Computed values

PBEsol run on zincblende zinc monosulfide in F-43m, +2% strain applied along the [001] axis finished: average volume per atom = 19.3 Å³ per atom; vs experimental value: unstrained ZnS (F-43m): volume = 20.51 Å³/atom (diffraction)